First-principles data

Within DFT (r2SCAN), cubic Sc₂O₃ (spin-paired calculation) is found to have a volume per atom of 11.9 Å³ per atom. When Sc2O3 (Ia-3) is measured, the volume is 11.80 Å³/atom (diffraction).